Compound & Symmetry & System & Theory & Result & experimental value \\
\hline
SnZnSi2O6 & #15 & +0.75% biaxial strain in the (100) plane & r²SCAN & lattice constant a 10.80 Å; lattice constant b 9.683 Å; lattice constant c 5.481 Å; density 4.157 g/cm³; mean distance to the nearest neighbour 1.708 Å; shortest distance from Si to its first shell of neighbours 1.612 Å & - \\
CrFe3V4O16 & #5 & - & r²SCAN & magnetic moment 0.08 μB/atom & - \\
L12 lanthanum tristannide & #221 & - & GGA-PBE & volume 27.9 Å³/atom & volume = 27.34 Å³/atom (diffraction) \\
Pb3CdSe2Te2 & #160 & +1.5% shear strain between [11-20] and [1-100] & GGA-PBEsol & calculated band gap 0.46 eV & - \\